Simulation summary

Compound, Space group, System, Functional, Remark, Result, measured
Hg2Zn2S3Se, "Cm, no. 8", "Br at the Se position (Br(Se)), substituted fraction x = 1/4", PET-OMat-S (machine-learned potential), -, substitution energy E_sub -0.06 eV, -
Mg-Y-Cu compound Mg3YCu3, "P63/m, no. 176", -, r²SCAN, -, DOS near EF (about ±0.4 eV) 0.435 states/eV per atom, -
Sb4SeTe5, "Cm, no. 8", "neutral Se-on-Te antisite (Se(Te)) (site 3 of 5), 30-atom host supercell", rVV10, -, calculated E_LUMO − E_HOMO 0.123 eV, -
Ni3PtSi4 (nickel platinum silicide), "Pm, no. 6", -, PET-OMat-S (machine-learned potential), -, K0 167 GPa, -
La-Ag-Cu compound LaAgCu, "C2/m, no. 12", "(110) surface, 7.7 Å thick", r²SCAN, -, mean distance to the closest neighbouring atom 2.684 angstrom; extent of the slab's atomic coordinates along the surface normal 6.692 angstrom; shortest interatomic distance 2.469 angstrom, -
Ag-In-Sn compound Ag7InSn2, "C2/m, no. 12", -, r²SCAN, -, polycrystalline transverse sound velocity 1.442 km/s; Debye temperature (elastic) 181.2 K, -
Ge2PtSe2Te2, "C2/m, no. 12", -, rVV10, -, heat of formation -0.23 eV per atom, -
Zr2SnPtS8, P-3m1, "Rh substituting for Pt, 1 in 4", r²SCAN+rVV10, -, cell length a 3.634 angstrom; lattice parameter c 22.60 angstrom; ⟨d⟩ from the doped site to its 6 NNs 2.390 angstrom; relative change in volume per atom -0.972 %, -
Cs5AuO2Se, P4/mmm, "neutral Se vacancy, 36-atom cell, from the pure elements", GGA-PBEsol, -, defect formation energy 3.60 eV, -
AuSbS2, "P-1, no. 2", "neutral missing Sb atom (v(Sb)), 32-atom supercell, referenced to the pure elements", r²SCAN+D3(BJ)-ATM, -, defect formation energy 2.32 eV, -
Sc-Pd-Cu compound Sc2PdCu2, "I4/mmm, no. 139", "(101) surface, 9.6 Å thick", DFT-LDA, -, E_vac − EF 3.54 eV, -
Mo3Re2S10 (molybdenum rhenium sulfide), "Cm, no. 8", "neutral missing Mo atom (v(Mo)) (site 2 of 3), 30-atom host supercell", r²SCAN+D3(BJ), "doubtful: the average over energy may be far from the value at the Fermi level itself, and can even change the other way", DOS near EF (about ±0.4 eV) 0.175 states/eV per atom, -
Ru-Ir-Ni-Al compound Ru2IrNiAl4, "R-3m, no. 166", -, r²SCAN, -, cell length a 4.179 angstrom; lattice parameter c 20.45 angstrom, -
TlCdSbBr6, P312, -, GGA-PBEsol, -, elastic stiffness constant C13 12.41 GPa; elastic stiffness constant C33 14.55 GPa; elastic stiffness constant C44 6.94 GPa; νH 0.349; polycrystalline longitudinal elastic wave velocity vl 2.179 km/s; polycrystalline transverse sound velocity 1.048 km/s, -
Zr2In3, P4/m, -, r²SCAN, -, average volume per atom 22.2 A^3/atom, -
RbIrTe2 (rubidium iridium telluride), "R-3m, no. 166", "(11-20) surface, 10.3 Å thick", TASK, -, calculated band gap 0.59 eV, -
Nb-Ru-In compound Nb6RuIn, "Pm-3, no. 200", "neutral Nb-on-Ru antisite (Nb(Ru)), 32-atom supercell, referenced to the pure elements", LAK, doubtful: it includes the strain energy of another functional's geometry, defect formation energy 1.26 eV, -
Sc-Co-Ag compound Sc6CoAg2, "Amm2, no. 38", "Zr at the Sc position (Zr(Sc)) (site 2 of 4), substituted fraction x = 1/18", HSE, -, DOS near EF (about ±0.4 eV) 0.938 states/eV per atom, -
CdSn2O2Br2, "C2/m, no. 12", -, rVV10, -, me* 0.43 m_e, -
W-Cr compound W2Cr, "I4/mmm, no. 139", "(101) surface, 11.6 Å thick", HSE, doubtful: it includes the strain energy of another functional's geometry, E_surf 4.22 J/m2, -
Pt5Ni3, P4/mmm, -, GGA-PBEsol, -, DOS near EF (about ±0.4 eV) 1.468 states/eV per atom; spin polarization ratio near the Fermi energy -30.54 %; G_Hill 98.93 GPa; aggregate Young's modulus Y (VRH) 263.1 GPa; elastic stiffness constant C11 424.3 GPa; elastic stiffness constant C12 167.0 GPa, -
RbEuAsS3, "P21/c, no. 14", "neutral interstitial Rb (Rb(i)), 24-atom host supercell", HSE, -, calculated largest Eg near the Fermi energy 1.173 eV; calculated E_LUMO − E_HOMO 0.610 eV; M_tot per cell 27 μB; largest atomic spin magnetic moment 6.893 μB, undoped RbEuAsS3 (P21/c): band gap = 2.0 eV
La3AuAl3, C2/m, "neutral Au-on-Al antisite (next to 2 Al), 42-atom cell", r²SCAN, -, DOS near EF (about ±0.4 eV) 0.625 states/eV per atom, -
CsCl-type CaPd, Pm-3m, -, HSE, doubtful, Fermi velocity averaged over the Fermi surface 8.803 10⁵ m/s, -